First-principles data

Crystal  Symmetry  Case  lab value  Functional  Remark  Result
CaPbHf2O6  Amm2  -  -  DFT-LDA  -  me* 0.79 m_e
WHf2SiO8  Pm, no. 6  under 4.5 GPa pressure  -  DFT (r2SCAN)  -  a-axis lattice constant 4.656 angstrom; unit cell dimension b 2.975 angstrom; lattice parameter c 9.339 angstrom; mass density 8.945 g/cm³; mean NN distance 1.913 angstrom; shortest bond length from W to its first coordination sphere 1.937 angstrom
In4YSc3N8  P3m1, no. 156  -3% biaxial strain parallel to (11-20), zero out-of-plane strain  -  DFT (PBEsol)  -  me* 0.22 m_e
TaNbC2  C2/m  on the lattice of TaWC2  -  DFT (r2SCAN)  -  mean NN distance 2.196 angstrom; average Nb-site bond length (6 nearest neighbors) 2.219 angstrom
MnCoPt3Pd3  P-4m2  -2.4% uniaxial strain along [001]  -  DFT (PBE)  -  a-axis lattice constant 3.935 angstrom; lattice parameter c 7.629 angstrom; mass density 14.32 g/cm³; mean NN distance 2.729 angstrom; shortest bond length from Mn to its first coordination sphere 2.759 angstrom; maximum first-shell Mn–neighbour separation r_max 2.782 angstrom
Co11Pd3  P3m1, no. 156  -  -  MACE-MPA-0 (machine-learned potential)  -  bulk modulus B 192 GPa
CoVO2F4  P3_1, no. 144  -  -  PBE+U  -  ΔEf -2.30 eV atom⁻¹
MgZnGe2O4  Pm  -  -  DFT (PBE)  -  atomic volume 16.4 A^3/atom
half-Heusler TaFeSb  -  (001) in-plane biaxial strain of +0.5%  -  DFT-LDA  -  directionally averaged hole effective mass (harmonic mean) 0.950 m_e
ordered Cd0.25Zn0.75Te  P3m1, no. 156  uniaxial strain ∥ [0001]: +1%  -  SevenNet-l3i5 (machine-learned potential)  -  atomic volume 31.5 A^3/atom
Sb3AsSe3  R3m, no. 160  uniaxial strain ∥ [1-100]: -1.2%  -  PBE+D3(BJ)  -  a-axis lattice constant 10.21 angstrom; lattice parameter c 6.571 angstrom; mass density 5.653 g/cm³; mean NN distance 2.487 angstrom; shortest bond length from Se to its first coordination sphere 2.406 angstrom; maximum first-shell Se–neighbour separation r_max 2.593 angstrom
wurtzite AlN  P6_3mc, no. 186  -  formation enthalpy -76.1 kcal/mol (298 K, dissociation pressure)  DFT-LDA  -  ΔEf -1.69 eV atom⁻¹
TiSi  Cmmm, no. 65  uniaxial strain ∥ [001]: -2.4%  -  DFT-LDA  doubtful  energy relative to the unstrained structure 4.818 meV per atom
Hf2MoN3  Immm, no. 71  -  -  DFT-LDA  -  mean density of states in a window of roughly ±0.2 eV centred on EF 0.365 states/eV per atom
TaMoC2  P4/mmm  -  -  WC  -  atomic volume 10.6 A^3/atom
ordered Ge0.125Si0.875  Pm, no. 6  -  -  DFT (r2SCAN)  -  lowest Γ-point phonon frequency excluding acoustic modes (imaginary reported as negative) 90.52 1/cm
TaVC2  R-3m  -  -  TPSS  -  mean density of states in a window of roughly ±0.2 eV centred on EF 0.413 states/eV per atom; mean Fermi velocity ⟨vF⟩ 4.906 10⁵ m/s
ZnSnO2  P4mm, no. 99  -  -  DFT-LDA  doubtful  me* 0.33 m_e
fluorite-type SnO2  Fm-3m  -  SnO2 (P42/mnm): volume 11.91 Å³/atom (diffraction)  DFT-LDA  -  atomic volume 10.7 A^3/atom
ZrTiPdSi3  Amm2  on the lattice of ZrTiNiSi3  -  DFT (PBE)  -  mean density of states in a window of roughly ±0.2 eV centred on EF 0.684 states/eV per atom
Tl3VSe4  I-43m, no. 217  -  -  DFT-LDA  -  atomic volume 27.1 A^3/atom
Pt3Ag  Pm-3m, no. 221  -  -  DFT (r2SCAN)  doubtful  mean density of states in a window of roughly ±0.2 eV centred on EF 0.882 states/eV per atom
hcp Pt  -  -  -  EAM (force field)  -  lowest Γ-point phonon frequency excluding acoustic modes (imaginary reported as negative) 56.73 1/cm
LiWO3  Pm-3m, no. 221  -  -  DFT (PBEsol)  -  lowest Γ-point phonon frequency excluding acoustic modes (imaginary reported as negative) -187.9 1/cm
InAlN2  I-42d  +3.6% biaxial strain in the (001) plane, other dimensions held  -  MACE-MPA-0+D3(BJ) (machine-learned potential)  -  energy relative to the unstrained structure 32.93 meV per atom; mean in-plane stress (negative in compression) 10.52 GPa
Ga  Fmmm, no. 69  -  Ga (Cmcm): volume 18.63 Å³/atom (220 K, diffraction)  PBE+D3(BJ)  -  atomic volume 18.6 A^3/atom
zinc-blende GaAs  F-43m  +1.5% uniaxial strain along [110]  unstrained GaAs (F-43m): highest zone-centre phonon 269.1 cm⁻¹ (polycrystal, 295 K, micro-Raman)  DFT-LDA  without LO-TO splitting  highest phonon wavenumber at q = 0 (without LO–TO splitting) 273 1/cm
ordered Mg0.5Zn0.5O  P4/mmm, no. 123  (001) in-plane biaxial strain of +1.5%  -  DFT (PBEsol)  -  atomic volume 9.7 A^3/atom
MgTe  P63/mmc  at 6 GPa  MgTe (phase not stated) at ambient pressure: band gap 3.49 eV  GW (G0W0@PBE)  -  calculated band gap Eg 1.70 eV
Ca2F3Cl  R3m, no. 160  under 4 GPa pressure  -  DFT (PBEsol)  -  calculated direct band gap 6.084 eV
BaTiO3  Amm2, no. 38  -  volume 12.85 Å³/atom (diffraction)  MACE-MPA-0 (machine-learned potential)  -  atomic volume 13.5 A^3/atom
RbF  Fm-3m, no. 225  uniaxial strain ∥ [110]: -1%  unstrained RbF (NaCl structure, Fm-3m): band gap 10.3 eV  hybrid DFT (HSE06)  -  calculated direct band gap 8.315 eV